When TiMo2Al (P4/mmm) is calculated with DFT (PBEsol), the ρ0λ averaged over transport directions is 10.21 10⁻¹⁶ Ω m², the basal-plane ρλ is 18.07 10⁻¹⁶ Ω m², the ρλ product along [001] is 5.463 10⁻¹⁶ Ω m², the polycrystalline Poisson's ratio ν (Hill average) is 0.303, the polycrystalline longitudinal sound velocity is 6.138 km/s and the polycrystalline transverse sound velocity is 3.265 km/s.
When copper indium sulfide (CuInS₂) (R-3m) is calculated with DFT (PBE), the shear modulus (VRH average) is 13.51 GPa, the Hill Young's modulus EH is 37.60 GPa, the C11 is 71.98 GPa, the C12 is 30.82 GPa and the C13 is 44.78 GPa.
When cubic perovskite cesium calcium fluoride (Pm-3m) is calculated with PET-MAD-S 1.6 (machine-learned potential), the mean atomic volume is 18.4 Å³/atom.
When W2IrCu (Pmm2) is calculated with DFT (r2SCAN) (remark: without LO-TO splitting), the top zone-centre optical mode is 230 cm^-1.
We ran HSE06@PBE on rock-salt sodium iodide and found that its theoretical smallest direct gap is 4.630 eV. Experiment gives NaI (Fm-3m) a band gap of 5.9 eV.
We ran DFT (PBEsol) on MoTi2N3 (I4/mmm) and found that its B0 is 322 GPa.
We ran PBEsol+D3(BJ) on zinc-blende BP (F-43m) (-2.4% biaxial strain in the (001) plane) and found that its mean atomic volume is 10.9 Å³/atom. Measurements on unstrained BP (F-43m) find a volume of 11.68 Å³/atom (diffraction).
When Nb₃CN (R3m) is calculated with PW91 (remark: doubtful: it includes the strain energy of another functional's geometry), the enthalpy of formation is -0.84 eV/atom.